GGA-PBEsol run on tetragonal WS₃ (space group P-42₁m, no. 113) finished: volume = 25 Å³ per atom
SevenNet-l3i5 (machine-learned potential) run on La2Sc6SbAs7 (space group Imm2) finished: shear modulus (Hill average) = 33.91 GPa, Young's modulus (Hill average) = 87.85 GPa, Poisson's ratio (Hill average) = 0.295, longitudinal speed of sound in a polycrystal = 4.700 km/s, transverse speed of sound in a polycrystal = 2.533 km/s, elastic Debye temperature = 294.2 K
HSE06 run on orthorhombic SrCuO₂, uniaxial ε_[010] = +2%, ε⊥ = 0 finished: net moment = 0.2 μB per atom
GGA-PBEsol run on orthorhombic TaNb₅P₆ (space group Amm2, no. 38) finished: calculated band gap = 0.0 eV
r2SCAN+D3(BJ) run on monoclinic Ti₂SnPtS₈ (space group P2/m, no. 10) finished: shortest distance from Sn to its first shell of neighbours = 2.512 Å, longest distance from Sn to its first shell of neighbours = 2.567 Å
HSE06 run on tetragonal Mg₆SnSiO₂ (space group P4/mmm, no. 123) finished: calculated band gap = 0.0 eV
PET-OMat-S+D3(BJ) (machine-learned potential) run on monoclinic Bi₄Te₄SeS (space group P2/m, no. 10) finished: volume = 31 Å³ per atom
GGA-PBEsol run on monoclinic Bi₂YS₄Cl (space group C2/m, no. 12), pressure: 0.5 GPa finished: volume = 23 Å³ per atom
r²SCAN run on tetragonal CoNi₂Ga (space group P4/mmm, no. 123) finished: lowest optical phonon at the zone centre (negative if imaginary) = 173.7 cm⁻¹
r²SCAN run on hexagonal UHg₂ (space group P6/mmm, no. 191), (0001)-plane biaxial strain: +3.6%, cell clamped out of plane (remark: doubtful; without LO-TO splitting) finished: top optical phonon = 91 cm⁻¹
GGA-PBEsol run on post-perovskite CaPtO₃, +1.5% [100]/[010] shear strain finished: energy relative to the unstrained cell = 0.688 meV/atom, shear stress = 1.291 GPa
MACE-MPA-0 (machine-learned potential) run on Sn8S5SeTe2 (space group P2/m) finished: volume = 27 Å³ per atom
MN15-L run on cubic Mn₂O₃ (space group Ia-3, no. 206) finished: largest spin moment on one atom = 4.201 μB [lab value: Mn2O3 (Pbca): ordered moment 3.1 μB (for Mn, 2 K, neutron powder diffraction)]
HSE03 run on tetragonal Cs₂AgSiBr₅Cl (space group I4mm, no. 107) finished: calculated band gap = 0.0 eV
HLE17 run on tetragonal CSe₂ (space group P4₂/mnm, no. 136), pressure: 1 GPa (remark: doubtful) finished: hole mass (harmonic mean over directions) = 0.854 m_e
HSE12 run on FeNiAl2 (space group P4/mmm) finished: calculated band gap = 0.0 eV
HSE06+D3(BJ) run on orthorhombic SnO (space group Pmn2₁, no. 31) finished: mean electron mass = 0.34 electron masses
r²SCAN run on ZnB2GeO6 (space group R-3) (remark: doubtful) finished: hole mass (harmonic mean over directions) = 1.937 m_e
GGA-PBEsol run on orthorhombic In₂Au₄BiSb (space group Amm2, no. 38), -0.8% axial strain in the [010] direction finished: density of states within about 0.4 eV of the Fermi level = 0.376 states/eV per atom, uniaxial stress, positive in tension = -0.306 GPa
r2SCAN+D3(BJ) run on rhombohedral PtN₂O₂ (space group R-3m, no. 166), +2.4% axial strain in the [1-100] direction finished: median energy of the optical transitions = 5.178 eV, energy relative to the unstrained cell = 4.372 meV/atom, uniaxial stress, positive in tension = 4.611 GPa
GGA-PBEsol run on trigonal WCrSi₄C₆ (space group P3m1, no. 156) finished: energy of formation = 0.1 eV per atom
SevenNet-0 (machine-learned potential) run on rhombohedral Sc₄SeTe₂ (space group R-3m, no. 166) (remark: without LO-TO splitting) finished: top optical phonon = 223 cm⁻¹
HSE06 run on orthorhombic Mg₃TeSe₂ (space group Immm, no. 71), (010)-plane biaxial strain: +2%, cell clamped out of plane finished: mean distance to the nearest neighbour = 2.764 Å, shortest distance from Se to its first shell of neighbours = 2.737 Å, longest distance from Se to its first shell of neighbours = 2.865 Å
EV93 run on monoclinic La₄SiGeBr₄ (space group P2/m, no. 10) (remark: doubtful) finished: hole mass (harmonic mean over directions) = 0.973 m_e
r²SCAN run on rhombohedral TaNb₂Co₈Al (space group R3m, no. 160), non-spin-polarized (remark: doubtful: it includes the strain energy of another functional's geometry) finished: energy relative to the ferromagnetic start = 78.64 meV per Co atom
HSE06 run on tetragonal Ca₃Fe₂O₅Cl₂ (space group I4/mmm, no. 139) finished: net moment = 0.8 μB per atom
r²SCAN run on cubic TiRhCoGa (space group F-43m, no. 216) finished: net moment = 0.3 μB per atom
SevenNet-l3i5 (machine-learned potential) run on rhombohedral Zr₄C₃ (space group R-3m, no. 166) finished: volume = 15 Å³ per atom
r²SCAN run on pre-perovskite PbTiO₃ finished: volume = 15 Å³ per atom [lab value: volume 14.65 Å³/atom (293 K, diffraction)]
r2SCAN+rVV10 run on beta-tin Si (space group I41/amd) finished: calculated band gap = 0.0 eV [lab value: Si (diamond structure, Fd-3m): band gap 1.1 eV (0 K)]
r²SCAN run on MgVO3 (space group Cmcm), +2.4% biaxial strain in the (100) plane finished: largest spin moment on one atom = 1.035 μB, energy relative to the unstrained cell = 12.84 meV/atom, mean in-plane stress, positive in tension = 6.291 GPa
MACE-MPA-0 (machine-learned potential) run on tetragonal PbGeTe₆ (space group P4/mmm, no. 123), biaxial ε∥ = +2.4%, (110) plane finished: volume = 33 Å³ per atom